Simulation summary

Experiment gives MoSe2 (bilayer, P63/mmc) a highest zone-centre phonon of 354 cm⁻¹ (few layers, 2 layers, 4 K, near-resonant Raman).
Q: What does rev-vdW-DF2 give for 3R-MoSe2 ([11-20] axis strained uniaxially by -0.75%) (remark: without LO-TO splitting)?
A: The highest phonon wavenumber at q = 0 (without LO–TO splitting) is 342 cm⁻¹.

Q: What does mTASK give for B4PAsSb2 in Pmm2?
A: The CBM effective mass is 0.31 m0.